Simulation summary

Formula; Symmetry; experiment; Theory; Result
CsNaRuBr6; C2; -; r²SCAN+rVV10 shifted to the HSE06 gap; "long-wavelength index of refraction 1.94; clamped-ion dielectric permittivity ε(∞) 3.77; refractive index at 589 nm 2.15; long-wavelength birefringence 0.083; birefringence Δn at 589 nm 0.242; photon energy hν at the 1 per micron onset of direct absorption 1.80 eV"
K6Pb2O5; P-1; -; r²SCAN shifted to the HSE06 gap; "long-wavelength index of refraction 1.89; clamped-ion dielectric permittivity ε(∞) 3.57; refractive index at 589 nm 1.99; long-wavelength birefringence 0.055; birefringence Δn at 589 nm 0.069; Abbe number 10"
palladous bromide; C2/c; -; r²SCAN+rVV10 shifted to the HSE06 gap; "long-wavelength index of refraction 2.40; clamped-ion dielectric permittivity ε(∞) 5.76; refractive index at 589 nm 2.71; long-wavelength birefringence 0.618; birefringence Δn at 589 nm 0.899; photon energy hν at the 1 per micron onset of direct absorption 2.40 eV"
Rb2KAgO; P4/mmm; -; r²SCAN+rVV10 shifted to the HSE06 gap; "long-wavelength index of refraction 2.16; clamped-ion dielectric permittivity ε(∞) 4.67; refractive index at 589 nm 2.22; long-wavelength birefringence 0.037; birefringence Δn at 589 nm 0.038; photon energy hν at the 1 per micron onset of direct absorption 1.18 eV"
LiVOsGe; F-43m; -; r²SCAN shifted to the HSE06 gap; "long-wavelength index of refraction 5.03; clamped-ion dielectric permittivity ε(∞) 25.3; refractive index at 589 nm 5.30; photon energy hν at the 1 per micron onset of direct absorption 1.51 eV; calculated absorption edge offset above E_g 0.67 eV; photon energy hν at the 10 per micron onset of direct absorption 1.53 eV"
Ba2LaMoO6; C2/m; -; r²SCAN+U shifted to the HSE06 gap; "long-wavelength index of refraction 2.19; clamped-ion dielectric permittivity ε(∞) 4.78; refractive index at 589 nm 2.27; long-wavelength birefringence 0.062; birefringence Δn at 589 nm 0.076; photon energy hν at the 1 per micron onset of direct absorption 3.11 eV"
K2NaNpO5; Immm; -; r²SCAN shifted to the HSE06 gap with spin–orbit coupling; "long-wavelength index of refraction 1.83; clamped-ion dielectric permittivity ε(∞) 3.33; refractive index at 589 nm 1.89; long-wavelength birefringence 0.032; birefringence Δn at 589 nm 0.010; Abbe number 16"
rubidium vanadyl phosphate; P212121; -; r²SCAN+U shifted to the HSE06 gap; "long-wavelength index of refraction 1.65; clamped-ion dielectric permittivity ε(∞) 2.72; refractive index at 589 nm 1.67; long-wavelength birefringence 0.127; birefringence Δn at 589 nm 0.136; Abbe number 47"
Ra3CaSn2O6; P-3m1; -; r²SCAN shifted to the HSE06 gap; "long-wavelength index of refraction 2.12; clamped-ion dielectric permittivity ε(∞) 4.50; refractive index at 589 nm 2.26; long-wavelength birefringence 0.078; birefringence Δn at 589 nm 0.182; photon energy hν at the 1 per micron onset of direct absorption 2.82 eV"
titanous chloride; P31; TiCl3 (P63/mcm): refractive index = 1.85 (at 700 nm, optical interference during film growth); r²SCAN+U+rVV10 shifted to the HSE06 gap; "long-wavelength index of refraction 1.93; clamped-ion dielectric permittivity ε(∞) 3.71; refractive index at 589 nm 1.99; long-wavelength birefringence 0.053; birefringence Δn at 589 nm 0.066; photon energy hν at the 1 per micron onset of direct absorption 2.78 eV"
Cs2KAlH6; Fm-3m; -; r²SCAN shifted to the HSE06 gap; "long-wavelength index of refraction 1.80; clamped-ion dielectric permittivity ε(∞) 3.23; refractive index at 589 nm 1.84; Abbe number 25; photon energy hν at the 1 per micron onset of direct absorption 4.90 eV; calculated absorption edge offset above E_g 0.95 eV"
Ba5HfN4F2; Amm2; -; r²SCAN shifted to the HSE06 gap; "long-wavelength index of refraction 2.31; clamped-ion dielectric permittivity ε(∞) 5.32; refractive index at 589 nm 2.55; long-wavelength birefringence 0.071; birefringence Δn at 589 nm 0.251; photon energy hν at the 1 per micron onset of direct absorption 2.11 eV"
CsK2At3; P-3m1; -; r²SCAN+rVV10 shifted to the HSE06 gap; "long-wavelength index of refraction 1.81; clamped-ion dielectric permittivity ε(∞) 3.26; refractive index at 589 nm 1.86; long-wavelength birefringence 0.006; birefringence Δn at 589 nm 0.008; Abbe number 20"
FrLa3F10; Fm-3m; -; r²SCAN shifted to the HSE06 gap; "long-wavelength index of refraction 1.56; clamped-ion dielectric permittivity ε(∞) 2.43; refractive index at 589 nm 1.57; Abbe number 90; photon energy hν at the 1 per micron onset of direct absorption 9.02 eV; calculated absorption edge offset above E_g 0.11 eV"
BeZnSi2P4; I-4; -; r²SCAN shifted to the HSE06 gap; "long-wavelength index of refraction 2.97; clamped-ion dielectric permittivity ε(∞) 8.83; refractive index at 589 nm 3.23; long-wavelength birefringence 0.020; birefringence Δn at 589 nm 0.030; photon energy hν at the 1 per micron onset of direct absorption 2.93 eV"
SrNi2(PO4)2; P-1; -; r²SCAN+U shifted to the HSE06 gap; "long-wavelength index of refraction 1.73; clamped-ion dielectric permittivity ε(∞) 2.99; refractive index at 589 nm 1.75; long-wavelength birefringence 0.032; birefringence Δn at 589 nm 0.034; Abbe number 57"